DFT results

When nickel monogermanide [P63/mmc, no. 194] is calculated with GGA-PBEsol, the density of states within about 0.2 eV of the Fermi level is 0.475 states/eV per atom, the mean Fermi velocity is 7.078 10⁵ m/s, the shear modulus (Hill average) is 53.47 GPa, the Young's modulus (Hill average) is 144.2 GPa, the energy relative to the Pnma structure is 39.86 meV/atom and the Poisson's ratio (Hill average) is 0.348.
Measurements on NaH (Fm-3m) find a highest zone-centre phonon of 500.3 cm⁻¹ (powder, zone-centre TO phonon). When B1 sodium hydride is calculated with GGA-PBEsol (remark: without LO-TO splitting), the highest zone-center phonon frequency is 527 cm⁻¹.